Q: What does DFT-PBEsol give for Rb2NaLiTe2 (P-4m2) (remark: without LO-TO splitting)?
A: The highest phonon wavenumber at q = 0 (without LO–TO splitting) is 259 cm-1.

Task: estimate the DFT (r2SCAN) result for AgIn₂PSe₂ (#119) (remark: without LO-TO splitting).
Answer: highest phonon wavenumber at q = 0 (without LO–TO splitting) 313 cm-1

Task: estimate the DFT-PBEsol result for Sc₂RhAu (#123) (remark: without LO-TO splitting).
Answer: highest phonon wavenumber at q = 0 (without LO–TO splitting) 281 cm-1

Task: estimate the PET-OMAD-S (machine-learned potential) result for ordered Si₀.₅Ge₀.₃₇₅Sn₀.₁₂₅ (#6) (remark: without LO-TO splitting).
Answer: highest phonon wavenumber at q = 0 (without LO–TO splitting) 462 cm-1

As measured, unstrained SiC (3-layer polytype, F-43m) has a highest zone-centre phonon of 795 cm⁻¹ (Raman).
Task: estimate the hybrid DFT (HSE06) result for 27R-carborundum (+3% uniaxial strain along [1-100], other dimensions held) (remark: without LO-TO splitting).
Answer: highest phonon wavenumber at q = 0 (without LO–TO splitting) 960 cm-1

Q: What does DFT-PBEsol give for InGa3P2Sb2 (P-4m2) (remark: without LO-TO splitting)?
A: The highest phonon wavenumber at q = 0 (without LO–TO splitting) is 319 cm-1.

Q: What does DFT (r2SCAN) give for Mg₃MoP₄ (#31) (+0.5% uniaxial strain along [100]) (remark: without LO-TO splitting)?
A: The highest phonon wavenumber at q = 0 (without LO–TO splitting) is 426 cm-1.

Task: estimate the DFT-PBEsol result for TaAlCu₄ (#216) (remark: without LO-TO splitting).
Answer: highest phonon wavenumber at q = 0 (without LO–TO splitting) 377 cm-1